Simulation summary

hexagonal MoWS2Te2 (P-6m2, no. 187), +1.5% biaxial strain parallel to (0001)
functional: PET-OMat-S+D3(BJ) (machine-learned potential)
cell volume per atom: 21.0 A^3/atom

monoclinic Ga3InO6 (Cm, no. 8)
functional: DFT (PBE)
cell volume per atom: 11.8 A^3/atom

CoCu (Cmmm)
functional: DFT (PBEsol)
cell volume per atom: 10.9 A^3/atom

tetragonal Ba-122 (I4/mmm, no. 139), ε_biax = +2.4% in the (001) plane, all other strains zero
functional: MACE-MPA-0 (machine-learned potential)
E(ε) − E(0): 13.41 meV/atom
mean in-plane stress (negative in compression): 4.217 GPa

Ga3As2Sb (Imm2), on the lattice of In3As2Sb
functional: DFT (PBE)
bulk modulus K: 16 GPa

tetragonal GaNaSe2 (I4/mcm, no. 140)
functional: DFT (PBEsol)
ΔHf: -0.84 eV/atom

rhombohedral MoV2TaSe6 (R3, no. 146)
functional: DFT (PBE)
remark: doubtful
theoretical density: 6.932 g/cc
mean NN distance: 2.551 angstrom
lattice constant a: 6.337 angstrom
lattice parameter c: 17.62 angstrom
average distance from the Se site to its 4 nearest neighbors: 2.580 angstrom

hexagonal In2SbBr (P-6m2, no. 187)
functional: DFT (LDA)
density of states within about 0.2 eV of the Fermi energy: 0.282 states/eV per atom

orthorhombic Cu5Ir5YNa (Cmm2, no. 35)
functional: DFT (r2SCAN)
density of states within about 0.4 eV of the Fermi energy: 0.629 states/eV per atom

tetragonal Ta3Ca2NaO10 (P4/mmm, no. 123)
functional: B3LYP
calculated energy band gap: 4.01 eV

ScGa2BP4 (Pm)
functional: PBE0
calculated lowest direct bandgap: 2.384 eV

orthorhombic Pt3MgO6 (Cmmm, no. 65)
functional: vdW-DF
cell volume per atom: 12.0 A^3/atom

monoclinic Bi4AsO4I (C2/m, no. 12)
functional: SevenNet-0 (machine-learned potential)
lowest optical-branch frequency at the BZ center (negative for an imaginary mode): -61.52 cm⁻¹

Au3In3N2Bi2 (P4mm)
functional: DFT (PBE)
density of states within about 0.2 eV of the Fermi energy: 0.463 states/eV per atom

4H-SiC (P63mc), at 15 GPa
functional: GLLB-SC
calculated lowest direct bandgap: 4.764 eV
lab value: SiC (cubic, F-43m) at ambient pressure: smallest direct gap 6.0 eV (300 K)

Na2NBr (P-6m2)
functional: rev-vdW-DF2
remark: doubtful: it includes the strain energy of another functional's geometry
ΔHf: -0.85 eV/atom

rhombohedral rubidium hexafluorobismuthate (RbBiF6) (R-3, no. 148)
functional: SevenNet-l3i5 (machine-learned potential)
cell volume per atom: 18.8 A^3/atom
lab value: volume 16.93 Å³/atom (diffraction)

HfZrN2 (P-6m2), +0.8% uniaxial strain along [1-100]
functional: PET-OMat-S (machine-learned potential)
E(ε) − E(0): 0.883 meV/atom
uniaxial stress σ (positive in tension): 3.028 GPa

SrLaGaO4 (I4mm), -0.75% biaxial strain in the (110) plane
functional: DFT (PBEsol)
remark: doubtful
hole effective mass mh* harmonically averaged over directions: 2.203 m_0

cubic Cd2AgRh (Fm-3m, no. 225), at the lattice parameters of AuAgCd2
functional: DFT (LDA)
lowest optical-branch frequency at the BZ center (negative for an imaginary mode): 104.9 cm⁻¹

orthorhombic Ni3Pt2CoFe2 (Pmm2, no. 25)
functional: PET-OMat-S (machine-learned potential)
bulk modulus K: 130 GPa

α-tin (Fd-3m, no. 227), +0.75% biaxial strain parallel to (001)
functional: DFT (LDA)
density of states within about 0.2 eV of the Fermi energy: 0.059 states/eV per atom
E(ε) − E(0): 0.849 meV/atom
mean in-plane stress (negative in compression): 0.490 GPa

orthorhombic Sn2PI (Pmc2_1, no. 26), -1.5% biaxial strain parallel to (100)
functional: rev-vdW-DF2
electronic DOS g(EF): 0.234 states/eV per atom
E(ε) − E(0): 1.405 meV/atom
mean in-plane stress (negative in compression): -0.492 GPa

trigonal MoYSe3 (P3m1, no. 156), +3.6% biaxial strain parallel to (0001)
functional: hybrid DFT (HSE06)
max. atomic spin moment ms: 1.958 Bohr magnetons

trigonal K2Sb2Ni2O7 (P-3m1, no. 164)
functional: PBE+U
ΔHf: -1.49 eV/atom

cubic lithia (Li2O) (Pn-3m, no. 224)
functional: PET-OMat-S (machine-learned potential)
remark: doubtful: the cell is unstable against strain in DFT
elastic tensor component C11: 54.30 GPa
elastic tensor component C12: 56.27 GPa
elastic tensor component C44: 28.24 GPa

monoclinic Al3In2As5 (C2, no. 5)
functional: SevenNet-l3i5+D3(BJ) (machine-learned potential)
cell volume per atom: 25.0 A^3/atom

hexagonal K6CSe (P-6m2, no. 187)
functional: DFT (r2SCAN)
remark: doubtful: it includes the strain energy of another functional's geometry
ΔHf: 0.18 eV/atom

AgCrO2 (C2/m), +1.5% biaxial strain in the (010) plane
functional: DFT (PBEsol)
net spin moment: 0.00 μB per atom

MnCoNi2 (Pmmm), -1.6% uniaxial strain along [100]
functional: PET-OMat-S (machine-learned potential)
cell volume per atom: 11.3 A^3/atom

cubic TiZnNi2 (Fm-3m, no. 225)
functional: DFT (r2SCAN)
elastic tensor component C44: 104.5 GPa
isotropic Poisson ratio (VRH): 0.355

hexagonal Mn3LaSi2 (P6/mmm, no. 191), magnetic ordering: ferromagnetic
functional: DFT (LDA)
density of states within about 0.4 eV of the Fermi energy: 0.854 states/eV per atom
spin polarization near EF: -39.13 %
max. atomic spin moment ms: 2.118 Bohr magnetons